Computed values

We ran DFT-LDA on a neutral Se antisite on the Zn site (site 1 of 5) in Cd₂S₆SeZn₅ in R3m (supercell size: 42 atoms, reference: pure elements) (remark: doubtful: it includes the strain energy of another functional's geometry) and found that its defect formation energy is 3.05 eV.
When MnPtF6 in R-3 is calculated with GGA-PBEsol (remark: not the ground state), the largest spin moment on one atom is 4.010 μB.
When a (100)-oriented AuY surface in Cmcm (7.4 Å thick film) is calculated with r²SCAN, the work function is 3.25 eV.
As measured, InAs0.50Sb0.50 (alloy, zinc blende, F-43m) has a band gap of 0.11 eV (film, 5 K, magneto-infrared transmission). We ran HSE on In2AsSb in C2/m and found that its calculated band gap is 0.00 eV.